Simulation summary

Task: estimate the PET-OMAD-S (machine-learned potential) result for tetragonal Ag6InPb [#123] (remark: without LO-TO splitting).
Answer: top zone-centre optical mode 148 cm-1

Task: estimate the PET-OMat-S (machine-learned potential) result for cubic TiSi3Ge4 [#215] (remark: without LO-TO splitting).
Answer: top zone-centre optical mode 354 cm-1

Task: estimate the PBE result for tetragonal bismuth oxyselenide [#139] (-0.75% uniaxial strain along [001]) (remark: without LO-TO splitting).
Answer: top zone-centre optical mode 417 cm-1

Task: estimate the optB86b-vdW result for BaHg [Pm-3m] (+1% biaxial strain in the (001) plane) (remark: without LO-TO splitting).
Answer: top zone-centre optical mode 74 cm-1

Q: What does PBE+D3(BJ) give for rhombohedral bismuth antimonide [#160] (+4.5% biaxial strain in the (11-20) plane) (remark: without LO-TO splitting)?
A: The top zone-centre optical mode is 127 cm-1.

Q: What does SevenNet-0 (machine-learned potential) give for cubic RuCoAgAl [#216] (remark: without LO-TO splitting)?
A: The top zone-centre optical mode is 232 cm-1.

Q: What does MACE-MPA-0 (machine-learned potential) give for a sheet of VS2 (remark: without LO-TO splitting)?
A: The top zone-centre optical mode is 375 cm-1.

Task: estimate the PET-OMat-S (machine-learned potential) result for orthorhombic Li2MnCl4 [#65] (remark: without LO-TO splitting).
Answer: top zone-centre optical mode 328 cm-1

Q: What does PET-OMAD-S (machine-learned potential) give for trigonal Hf2TaC3 [#164] (remark: without LO-TO splitting)?
A: The top zone-centre optical mode is 658 cm-1.

Q: What does r²SCAN give for tetragonal ordered AlP0.5As0.5 [#115] (remark: without LO-TO splitting)?
A: The top zone-centre optical mode is 418 cm-1.

Q: What does PET-OMat-S (machine-learned potential) give for Pd2Ni7Sn3 [P3m1] (remark: without LO-TO splitting)?
A: The top zone-centre optical mode is 236 cm-1.

Task: estimate the r²SCAN result for TaPbS2 [P63/mmc] (remark: without LO-TO splitting).
Answer: top zone-centre optical mode 391 cm-1

Task: estimate the MACE-MPA-0 (machine-learned potential) result for cubic TiMo3 [#223] (remark: without LO-TO splitting).
Answer: top zone-centre optical mode 205 cm-1

Q: What does PET-OMat-S (machine-learned potential) give for trigonal FeIrNi2 [#164] (remark: without LO-TO splitting)?
A: The top zone-centre optical mode is 280 cm-1.

Task: estimate the SevenNet-0 (machine-learned potential) result for Pt6Ge2Si [P-62m] (remark: without LO-TO splitting).
Answer: top zone-centre optical mode 332 cm-1

Q: What does EAM (force field) give for hcp Al [P63/mmc] (remark: without LO-TO splitting)?
A: The top zone-centre optical mode is 296 cm-1.

When unstrained GaN (P63mc) is measured, the highest zone-centre phonon is 692 cm⁻¹ (300 K, inelastic x-ray scattering).
Task: estimate the PBEsol result for gallium nitride (+0.75% biaxial strain in the (0001) plane) (remark: without LO-TO splitting).
Answer: top zone-centre optical mode 671 cm-1

Task: estimate the PET-OMat-S (machine-learned potential) result for tetragonal KLiSnN2 [#115] (remark: without LO-TO splitting).
Answer: top zone-centre optical mode 525 cm-1

Task: estimate the LDA result for orthorhombic Ru2AsO [#25] (remark: without LO-TO splitting).
Answer: top zone-centre optical mode 307 cm-1

As measured, Ge0.25Si0.75 (diamond-type random alloy, Fd-3m) has a highest zone-centre phonon of 502 cm⁻¹ (film, 300 K, Raman scattering).
Task: estimate the LDA result for monoclinic ordered Ge0.25Si0.75 [#10] (remark: without LO-TO splitting).
Answer: top zone-centre optical mode 497 cm-1

Task: estimate the MACE-MPA-0+D3(BJ) (machine-learned potential) result for Mg2Hg4Se3Te3 [P3m1] (remark: without LO-TO splitting).
Answer: top zone-centre optical mode 282 cm-1

When YTaO4 (M fergusonite (monoclinic)) is measured, the highest zone-centre phonon is 825 cm⁻¹ (Raman-active modes only, Raman spectroscopy).
Q: What does r²SCAN+D3(BJ) give for tetragonal yttrium tantalate [#115] (remark: without LO-TO splitting)?
A: The top zone-centre optical mode is 684 cm-1.

Q: What does PET-OMat-S (machine-learned potential) give for orthorhombic Ag3Cu3Sn2 [#38] (remark: without LO-TO splitting)?
A: The top zone-centre optical mode is 178 cm-1.

Task: estimate the PET-MAD-S 1.6 (machine-learned potential) result for ZrTaN2 [P-6m2] (remark: without LO-TO splitting).
Answer: top zone-centre optical mode 696 cm-1